Computed values

We ran DFT-LDA on tetragonal MnRh2Al3 (P4/mmm) and found that its magnetic moment per atom is 0.24 μB per atom.
When tetragonal LaLuCu2O2S2 (P4mm) is calculated with HSE, the calculated bandgap is 2.44 eV.
We ran HSE on trigonal Sn2SiGe3 (P3m1) and found that its density of states within about 0.2 eV of the Fermi energy is 0.020 states/eV per atom.
When D022-Mn3Ga (I4/mmm) (-1% uniaxial strain along [001]) is calculated with DFT-LDA, the magnetic moment per atom is 0.46 μB per atom. Experiment gives unstrained Mn3Ga (tetragonal D0_22, I4/mmm) a saturation moment per atom of 0.25 μB (approximate value).
When trigonal ordered Cd0.5Mg0.5Se0.25Te0.75 (P3m1) (+4.5% shear strain between [1-100] and [11-20]) is calculated with GGA-PBEsol, the wavenumber of the lowest-lying optical phonon at the Brillouin zone centre (negative if imaginary) is 22.20 cm-1.
We ran r²SCAN on trigonal SrAl2C2 (P-3m1) (-1% biaxial strain in the (0001) plane) and found that its wavenumber of the lowest-lying optical phonon at the Brillouin zone centre (negative if imaginary) is 144.6 cm-1, its directionally averaged lattice thermal conductivity κL at 300 K is 23.14 W/m·K, its in-plane (⊥ c) lattice thermal conductivity at 300 K is 27.13 W/m·K, its c-axis lattice thermal conductivity at 300 K is 15.14 W/m·K and its direction-averaged lattice contribution to the thermal conductivity at 300 K with every element isotopically pure is 23.34 W/m·K.
When hexagonal Ti2WC2Si (P-6m2) is calculated with r²SCAN+D3(BJ)-ATM, the V/N is 11.8 Å3/atom.
We ran PBEsol0 on CaHfO3 (R3c) and found that its wavenumber of the lowest-lying optical phonon at the Brillouin zone centre (negative if imaginary) is 165.2 cm-1.
When N (P63/mmc) (+1.5% uniaxial strain along [11-20]) is calculated with DFT-LDA, the calculated direct band gap is 6.506 eV. In experiments on N2 (Pa-3), the optical gap is 8.5 eV (film, 6 K, VUV absorption).
When orthorhombic Hf2MoIn (Cmmm) is calculated with HSE03, the density of states within about 0.4 eV of the Fermi energy is 0.436 states/eV per atom.
We ran rVV10 on hexagonal LuHAt2 (P6_3/mmc) and found that its Hill shear modulus is 14.44 GPa, its Young's modulus E in the Hill approximation is 37.25 GPa, its elastic stiffness coefficient c11 is 76.12 GPa, its elastic stiffness coefficient c12 is 27.06 GPa and its elastic stiffness coefficient c13 is 9.97 GPa.
We ran PBEsol+U on monoclinic AgCdAlTe3 (Cm) and found that its electron effective mass is 0.08 mₑ.
When Sn2Si3 (Imm2) (at 1.5 GPa) is calculated with PET-OMAD-S (machine-learned potential) (remark: without LO-TO splitting), the maximum zone-center phonon frequency (no LO-TO splitting) is 455 cm-1.
We ran r²SCAN on cubic TiTaMnNi (F-43m) (remark: without LO-TO splitting) and found that its maximum zone-center phonon frequency (no LO-TO splitting) is 265 cm-1.
When tetragonal CsPb2F5 (I4/mmm) (-0.8% uniaxial strain along [100]) is calculated with PET-MAD-S 1.6+D3(BJ) (machine-learned potential), the strain energy per atom is 0.297 meV atom⁻¹ and the uniaxial stress σ (positive in tension) is -0.602 GPa.
When Hf2InC MAX phase (P6_3/mmc) (at 8 GPa) is calculated with TPSS, the density of states within about 0.2 eV of the Fermi energy is 0.243 states/eV per atom.
We ran HSE on monoclinic Rb2ZrCl2I4 (C2/m) (+0.5% biaxial strain in the (001) plane) (remark: without LO-TO splitting) and found that its maximum zone-center phonon frequency (no LO-TO splitting) is 308 cm-1.
When Y2PSb (P4/mmm) is calculated with DFT-LDA, the elastic stiffness coefficient c33 is 202.0 GPa, the elastic stiffness coefficient c44 is 34.93 GPa, the νH is 0.238, the vL (polycrystal) is 5.199 km/s, the transverse wave speed cT in a polycrystalline solid is 3.050 km/s and the elastic Debye temperature θD is 346.1 K.
When hexagonal Zr3C2Si (P6_3/mmc) is calculated with r²SCAN, the formation energy is -0.96 eV per atom.
When orthorhombic Cu3TaSe2Te2 (Cmm2) is calculated with r²SCAN, the V/N is 24.7 Å3/atom.
When Mg2Y3Al (P-3m1) is calculated with r²SCAN+SOC, the V/N is 26.0 Å3/atom.
We ran r²SCAN on orthorhombic MnCo3B2 (Fmm2) and found that its V/N is 8.9 Å3/atom.
We ran r²SCAN on CeCo2P2 (I4/mmm) (remark: doubtful) and found that its magnetic moment per atom is 0.30 μB per atom.
We ran r²SCAN+D3(BJ) on trigonal Pt3SSe2Te3 (P3m1) (+3% uniaxial strain along [1-100]) and found that its V/N is 22.4 Å3/atom.
We ran r²SCAN+rVV10 on rhombohedral SnIn2Te4 (R-3m) and found that its V/N is 31.6 Å3/atom.
When delafossite YCuO2 (R-3m) (+1.5% shear strain between [11-20] and [1-100]) is calculated with PET-OMat-S+D3(BJ) (machine-learned potential), the directionally averaged lattice thermal conductivity κL at 300 K is 16.27 W/m·K, the in-plane (⊥ c) lattice thermal conductivity at 300 K is 14.37 W/m·K, the c-axis lattice thermal conductivity at 300 K is 20.08 W/m·K and the direction-averaged lattice contribution to the thermal conductivity at 300 K with every element isotopically pure is 16.40 W/m·K.
We ran GAM on BiCuHfS4 (Imma) and found that its calculated bandgap is 0.68 eV.
We ran DFT-LDA on In3Al2As2Bi3 (Imm2) and found that its wavenumber of the lowest-lying optical phonon at the Brillouin zone centre (negative if imaginary) is 25.85 cm-1.
When zinc-blende BeSe (F-43m) (+1.5% shear strain between [001] and [110]) is calculated with HSE, the calculated bandgap is 3.47 eV. In the lab, unstrained BeSe (F-43m) shows a band gap of 4.2 eV.
When rhombohedral MgIn2TiO6 (R3) is calculated with GGA-PBEsol, the elastic stiffness coefficient c13 is 92.59 GPa, the elastic stiffness coefficient c33 is 215.7 GPa, the elastic stiffness coefficient c44 is 64.96 GPa, the νH is 0.303, the vL (polycrystal) is 6.566 km/s and the transverse wave speed cT in a polycrystalline solid is 3.488 km/s.
When tetragonal ordered Hg0.2Zn0.8S0.2Te0.8 (I-4) is calculated with PBE0-1/3, the calculated direct band gap is 2.940 eV, the Hill shear modulus is 24.60 GPa, the Young's modulus E in the Hill approximation is 63.85 GPa, the elastic stiffness coefficient c11 is 80.03 GPa, the elastic stiffness coefficient c12 is 35.53 GPa and the elastic stiffness coefficient c13 is 41.96 GPa.
When monoclinic Be2Ge2P3Bi (C2) is calculated with mBEEF, the calculated bandgap is 0.54 eV.